AgAl4 (P-6m2) was studied in EAM (force field) (remark: doubtful: it relaxed to a cell whose proportions differ from the given one's by over 8%), where its volume equals 16.9 Å³ per atom. α-AlF3 (R-3c) was studied in PBE, where its volume equals 11.6 Å³ per atom. Experimentally, it has a volume of 10.92 Å³/atom (diffraction). Within SevenNet-0 (machine-learned potential), Mg2HgSn2S5 (I4/mmm) is found to have a volume of 21.8 Å³ per atom. Within PET-OMat-S (machine-learned potential), SnSi4Ge5 (I-4) (-1.6% uniaxial strain along [001]) is found to have a volume of 23.1 Å³ per atom.